Calculated properties

GGA-PBEsol run on PtCu4 intermetallic in Immm, under biaxial strain of +0.8% in the (001) plane finished: cell parameter a = 2.685 Å, b-axis lattice constant = 3.549 Å, c lattice constant = 12.88 Å, density = 12.15 g cm⁻³, ⟨d_NN⟩ = 2.501 Å, shortest Pt–neighbor distance in the first coordination shell = 2.605 Å
SCAN run on hafnium zirconium oxide (HfZrO4) in Cmmm finished: volume per atom = 12.6 A^3/atom
GGA-PBEsol run on Li6CoCl8 Suzuki phase finished: largest local spin magnetic moment μ_spin = 2.421 μ_B
PET-MAD-S 1.6 (machine-learned potential) run on Ba2Zn3As2O2 in I4/mmm, under biaxial strain of +3% in the (100) plane finished: elastic strain energy = 11.81 meV per atom, average in-plane stress (tensile positive) = 3.150 GPa
PBE+D3(BJ) run on zinc tin oxide (ZnSnO2) in P2_1/m finished: formation energy = -1.24 eV/atom
mBJ run on MgGeO3 in R32 finished: m_e* = 0.41 mₑ
WC run on cubic ZrC finished: total density of states (TDOS) at E_F = 0.155 states/eV per atom, average Fermi velocity = 5.349 10⁵ m/s
GGA-PBE run on niobium tantalum titanium silicide (NbTaTi6Si8) in Pmm2 (remark: doubtful: it includes the strain energy of another functional's geometry) finished: formation energy = -0.47 eV/atom
GGA-PBE run on thulium vanadium silicide (TmVSi3) in P6_3/mmc finished: volume per atom = 16.6 A^3/atom
GFN1-xTB (tight binding) run on WMoS2Se2 in P-6m2, under uniaxial strain of -0.5% in the [1-100] direction (remark: doubtful: it relaxed to a cell whose proportions differ from the given one's by over 8%) finished: elastic strain energy = 0.238 meV per atom, applied uniaxial stress (σ > 0 for tension) = -0.835 GPa
r²SCAN run on LiBi in P4/mmm, +2.4% uniaxial strain along [100] (remark: doubtful: the k-mesh, or the interpolation on it, may be too coarse) finished: elastic strain energy = -1.876 meV per atom, applied uniaxial stress (σ > 0 for tension) = 0.022 GPa
LDA run on Ge4SeTe3 in C2/m finished: theoretical E_g (direct) = 0.242 eV
PBE+D3(BJ) run on indium gallium sulfide (InGaS2) in R3m finished: formation energy = -0.65 eV/atom
rigid-ion Morse (force field) run on barium tin titanium oxide (Ba2SnTiO6) in Amm2 (remark: doubtful) finished: volume per atom = 13.4 A^3/atom
GGA-PBEsol run on CsCl-type ZrPd finished: formation energy = -0.59 eV/atom; vs lab value: ZrPd (Cm): formation enthalpy -122.6 kJ/mol (high-temperature mixing calorimetry at 1400 K)
PBE+D3(BJ) run on tantalum tungsten selenide (TaWSe4) in Pmmn, uniaxial [001] strain of +2%, laterally clamped finished: ⟨d_NN⟩ = 2.560 Å, shortest Se–neighbor distance in the first coordination shell = 2.553 Å, d_max from Se to its first coordination shell = 2.607 Å
GGA-PBE run on tantalum hafnium selenide (TaHfSe4) in P2/m finished: near-Fermi-level density of states (DOS, window half-width ≈ 0.2 eV) = 0.344 states/eV per atom
GGA-PBE run on GaAl2PAs2 in P3m1, under uniaxial strain of +1.5% in the [0001] direction finished: cell parameter a = 3.989 Å, c lattice constant = 9.954 Å, density = 3.686 g cm⁻³, ⟨d_NN⟩ = 2.442 Å, shortest As–neighbor distance in the first coordination shell = 2.465 Å, d_max from As to its first coordination shell = 2.506 Å
revPBE run on SnGeSe2 in Cm finished: lowest optical phonon frequency at Γ (imaginary shown as negative) = 70.03 1/cm
GGA-PBE run on hafnium zirconium sulfide (HfZrS4) in Pc finished: theoretical bandgap = 0.81 eV
GGA-PBEsol run on MgCdS2 in R3m, -3% biaxial strain in the (10-10) plane finished: elastic strain energy = 11.02 meV per atom, average in-plane stress (tensile positive) = -2.381 GPa
PBE+D3(BJ) run on gallium oxide (Ga4O3) in P2_1/m finished: first-shell ⟨d⟩ at the Ga site = 2.123 Å
PET-OMAD-S (machine-learned potential) run on hafnium vanadium nitride (HfVN2) in P-6m2 finished: elastic stiffness constant C44 = 113.1 GPa, Hill-averaged Poisson ratio = 0.279, v_L (polycrystal) = 6.540 km s⁻¹, polycrystalline shear wave velocity = 3.620 km s⁻¹, elastic-constant Debye temperature T_D = 560.3 K
LDA run on titanium tungsten arsenide (TiWAs2) in Imm2 finished: theoretical bandgap = 0.00 eV